First-principles data

With DFT-r2SCAN, we obtain for neutral V_Ge in PtPdGe in P63mc, #186 (36-atom supercell, referenced to the pure elements) an E_form of 2.4 eV. With DFT-HSE06, we obtain for neutral V_B (next to 4 N) in B3N2As in I-4m2, #119 (30-site supercell) a theoretical widest band gap in the vicinity of the Fermi level of 1.192 eV and a theoretical E_LUMO − E_HOMO of 0.000 eV. With DFT-HSE06, we obtain for Pb_In in InAgTe2 in I-42d, #122 (1 out of 8) (remark: doubtful) a total spin magnetic moment of the cell of 0.500 μ_B and a maximum spin magnetic moment on a single atom of 0.076 μ_B. Calculations on the (010) surface of Pd5Au2Zn2 in C2/m (6.0 Å film) with DFT-HSE06 yield a DOS near EF (about ±0.2 eV) of 0.295 states/eV per atom. With DFT (LDA), we obtain for a neutral Mg vacancy (site 1 of 2) in Mg2Pb2SnS5 in R3m (30-atom cell, from the pure elements) (remark: doubtful: it includes the strain energy of another functional's geometry) an E_form of 3.3 eV. With DFT-r2SCAN, we obtain for M-type TaGdO4 a formation enthalpy of -3.5 eV per atom. With DFT-r2SCAN, we obtain for Fe4Mn3 (11-20) in R3m, #160 (6.1 Å thin film) (remark: not the ground state) a theoretical band gap of 0.0 eV. Calculations on Pd3ScIn2 in P4/mmm, #123 with DFT-PBEsol yield a mean atomic volume of 17 Å^3/atom. Calculations on CaSr3O4 in Pm-3m, #221 with DFT-r2SCAN yield a formation enthalpy of -3.0 eV per atom. With DFT (LDA), we obtain for the (11-20) surface of Cd2Hg2SSe3 in P3m1 (4.3 Å film) an EA of 4.0 eV. With WC, we obtain for Au_Zn in In5ZnCa in P4/mmm, #123 (1 out of 4) (remark: doubtful: it includes the strain energy of another functional's geometry) an energy of substitution of -0.7 eV. Calculations on Bi2Ca15Sr3Te16 in P1, #1 (distant dopant pair) with optB86b-vdW (remark: doubtful: the moment doesn't fit the electron count, so bands are partly filled on this k-mesh) yield a total spin magnetic moment of the cell of 1.252 μ_B and a maximum spin magnetic moment on a single atom of 0.198 μ_B. Calculations on In4AuNi2 (10-11) in R-3m, #166 (10.7 Å thin film) with HSE12s yield a DOS near EF (about ±0.2 eV) of 0.354 states/eV per atom. With DFT-HSE06, we obtain for Hf3Ba3AsP5 in Cm, #8 a formation enthalpy of -1.3 eV per atom. Calculations on Sn_V in palmierite-type V2Sr3O8 (doped with 25% tin) with PBEsol+U+SOC yield a total spin magnetic moment of the cell of 1.001 μ_B and a magnitude of the largest atomic orbital magnetic moment of 0.005 μ_B. With PET-OMAD-S (machine-learned potential), we obtain for ZrS (100) in P4/nmm, #129 (16.1 Å thin film) a surface formation energy of 1.4 J/m2. With DFT-PBEsol, we obtain for Pd_Co in ZnNiCoTi in F-43m, #216 (1 out of 8) an energy of substitution of -0.3 eV. In experiments on GaSe (P-6m2), the ionisation energy is 5.4 eV (ultraviolet photoemission in ultrahigh vacuum). With HSE06+D3(BJ), we obtain for an ultrathin sheet of GaSe in C2/m, #12 (2 layers thick) an ionisation energy of 6.0 eV. With DFT-PBEsol, we obtain for AlFeRuTi in F-43m, #216 a DOS near EF (about ±0.2 eV) of 0.916 states/eV per atom, an avg. Fermi velocity vF of 2.504 10⁵ m/s, a spin polarization ratio near the Fermi energy of -54.45 %, a modulus of rigidity (Hill average) of 100.9 GPa, a Young's modulus E in the Hill approximation of 260.6 GPa and an elastic stiffness c11 of 332.4 GPa. Calculations on a slab model of the (110) surface of Fe4Ge (slab thickness of about 9 Å) with DFT-PBEsol yield a DOS near EF (about ±0.2 eV) of 0.856 states/eV per atom, a spin polarization ratio near the Fermi energy of -27.35 % and a maximum spin magnetic moment on a single atom of 2.598 μ_B. With DFT-PBEsol, we obtain for Ge_As in In6P3As2Sb in P1, #1 (1 out of 6) an energy of substitution of 1.1 eV. With r2SCAN+rVV10, we obtain for an ultrathin sheet of BiSb3Se4Te2 in Cm, #8 (1 ML) an EA of 4.7 eV. With DFT-HSE06, we obtain for Ga5Rh2 in P-1, #2 a DOS near EF (about ±0.4 eV) of 0.170 states/eV per atom. With DFT-r2SCAN, we obtain for Cd5SeTe4 in I-4m2, #119 a direction-averaged hole mass mh (harmonic mean) of 0.219 m_e. Calculations on Ag_Zn in Zn2Cu2Ca in I4/mmm, #139 (1 out of 10) with PET-MAD-S 1.6 (machine-learned potential) yield an energy of substitution of 0.4 eV. Calculations on neutral V_Al (site 5 of 6) in Al6Ga2N7P in P3m1, #156 (48-site supercell) with r2SCAN+SOC yield a DOS near EF (about ±0.4 eV) of 0.070 states/eV per atom. With DFT-HSE06, we obtain for CaLi2I4 (110) in C2/m, #12 (4.3 Å thin film) a surface formation energy of 0.2 J/m2. Calculations on Ga6P5Sb (010) in Cm, #8 (17.6 Å thin film) with DFT-PBEsol yield a surface formation energy of 0.9 J/m2. With N12, we obtain for Ti substituting for V in VRh3 in Pm-3m (1 in 8) a DOS near EF (about ±0.4 eV) of 0.807 states/eV per atom. With DFT-r2SCAN, we obtain for neutral V_Si (next to 2 Hf, 9 Si, 1 Ti and 2 Zr) in TiZrHf2Si8 in C222, #21 (24-site supercell) a DOS near EF (about ±0.4 eV) of 0.406 states/eV per atom. Calculations on neutral V_Pt (site 1 of 4) in BiSn2Pt9 in P4/mmm, #123 (24-site supercell) with DFT-PBEsol yield a DOS near EF (about ±0.4 eV) of 0.494 states/eV per atom. Calculations on Mg2Cd4S3Se3 in P2/m with vdW-DF3-opt1 yield a theoretical E_LUMO − E_HOMO of 0.026 eV.